## Cu1 I5 Na4 in R$\bar{3}$m
HSE06 results
crystallographic density D$_x$: 4.138 g/cm³
mean nearest-neighbour distance: 3.141 Å
a-axis lattice constant: 4.448 Å
lattice parameter c: 55.50 Å
average distance from the Cu site to its 6 nearest neighbors: 2.988 Å

## Li1 Na1 Ra1 S4 Sn1 in I$\bar{4}$
r2SCAN results
effective mass of electrons: 0.40 m0

## Co1 Ni2 Pt3 Ti3 in Imm2
PBEsol results
ΔH$_f$: -0.1 eV/atom

## La2NiAlO6 in R-3
r2SCAN results
electronic density of states near the Fermi level (within about 0.2 eV): 0.290 states/eV per atom
spin polarisation near the Fermi level: 100 %
maximum local spin moment: 0.996 μ_B

## cubic BaTiO$_3$ in Pm$\bar{3}$m
r2SCAN results
relative energy E$_{rel}$ (reference: Amm2 structure): 8.32 meV atom⁻¹

## Ti3NbC2N2 in R3m, -1.5% uniaxial strain along [11-20]
r2SCAN results
calculated E$_g$: 0.0 eV

## Cr1 Fe2 Ni9 in P4/mmm
PBEsol results
ΔH$_f$: 0.0 eV/atom

## C$_{20}$H$_{12}$N$_4$S$_4$ in C2/c, pressure: 1 GPa
PET-OMat-S+D3(BJ) (machine-learned potential) results
cell volume per atom: 10 Å3/atom
measured: C20H12N4S4 (C2/c) at ambient pressure: volume = 11.37 Å³/atom (293 K, diffraction)

## Nb5 Ti4 in P$\bar{3}$m1
PET-MAD-S 1.6 (machine-learned potential) results
remark: without LO-TO splitting
highest optical phonon frequency at Γ: 216 1/cm

## Cu2 Sn2 Sr3 in Immm
PBEsol results
cell volume per atom: 29 Å3/atom

## S3 Se1 Zn4 in P3m1
SevenNet-l3i5 (machine-learned potential) results
ΔH$_f$: -0.8 eV/atom

## 1T-NbS2 in P-3m1
r²SCAN+D3(BJ) results
cell volume per atom: 19 Å3/atom

## C$_6$H$_6$Cl$_6$FeO$_9$Ru$_2$ in P$\bar{1}$, pressure: 1 GPa
HSE06 results
calculated E$_g$: 3.2 eV

## Pt1 Rh1 Si2 Sr2 in P$\bar{4}$m2
SevenNet-l3i5 (machine-learned potential) results
remark: doubtful: it relaxed to a cell whose proportions differ from the given one's by over 8%
ΔH$_f$: -0.8 eV/atom

## TiGe2 in P6222
WC results
calculated E$_g$: 0.0 eV
measured: TiGe2 (Fddd): band gap = 0 eV (metallic, no gap)

## Ti6CdSn in Pmm2
OFR2 results
electronic density of states near the Fermi level (within about 0.2 eV): 0.908 states/eV per atom

## Rb2 Te5 in C2/m
r2SCAN results
cell volume per atom: 40 Å3/atom

## InAl5As5Sb in Cm, +1.6% uniaxial strain along [010]
HSE06 results
calculated E$_g$: 1.7 eV

## Mg3 Pt2 Sn4 in C2/m
r2SCAN results
crystallographic density D$_x$: 8.262 g/cm³
mean nearest-neighbour distance: 2.765 Å
a-axis lattice constant: 10.06 Å
b-axis lattice constant: 4.998 Å
lattice parameter c: 8.478 Å
β angle of the conventional unit cell: 117.8 °

## C1 Se2 in P4$_2$/mnm, strained +1.5% in shear between [110] and [001]
r²SCAN+D3(BJ) results
calculated E$_g$: 2.5 eV

## TaRu4NiAl2 in R-3m
OFR2 results
electronic density of states near the Fermi level (within about 0.2 eV): 0.531 states/eV per atom

## Nb1 Pt3 in Pmmn
PET-OMAD-S (machine-learned potential) results
cell volume per atom: 15 Å3/atom
measured: Nb1 Pt3 (P21/m): volume = 15.35 Å³/atom (diffraction)

## Cr1 Si1 in P2$_1$/c, -3% axial strain along [100] at fixed cross-section
r2SCAN results
electronic density of states near the Fermi level (within about 0.2 eV): 0.553 states/eV per atom
uniaxial tensile stress (negative in compression): -15.53 GPa

## As2 Cs1 Mg4 Sb1 in P4/mmm, (100) plane strained biaxially by +2%
LDA results
effective mass of electrons: 0.18 m0